First-principles data

formula  space group  system  observed  theory  remark  result
Al$_2$AgCo  P4/mmm, no. 123  spins ferromagnetic  -  r2SCAN  -  average DOS within approximately ±0.4 eV of the Fermi level 0.248 states/eV per atom; spin polarization near the Fermi level 17.03 %; maximum atom-resolved spin moment 0.719 μ_B
WK$_2$O$_4$  C2/m, no. 12  -  volume = 18.36 Å³/atom (diffraction)  PBEsol  -  V/N 18.1 A^3/atom
Ti$_2$BiKO$_6$  Fm-3m, no. 225  at 8 GPa  K0.5Bi0.5TiO3 (alloy, P4mm) at ambient pressure: optical gap = 3.01 eV (ceramic, direct, (αhν)^2 plot, UV-visible Tauc plot)  HSE06+D3(BJ)-ATM  -  calculated min. direct gap 3.438 eV
SrPbHf2O6  P4/mmm  -  -  PBEsol  doubtful: it includes the strain energy of another functional's geometry  formation enthalpy -2.95 eV atom⁻¹